| crystal | symmetry | functional | mean atomic volume [Å3/atom] | observed |
|---|---|---|---|---|
| Bi2TeSe6 | C2/m | r2SCAN+rVV10 | 30.8 | - |
| V2Nb3Ge | Cmmm | DFT-r2SCAN | 15.9 | - |
| SnCo2Sc | I4/mmm | DFT-r2SCAN | 15.0 | SnCo2Sc (Fm-3m): volume 14.81 Å³/atom (diffraction) |
| IrAu3OF4 | P-1 | DFT-r2SCAN | 17.5 | - |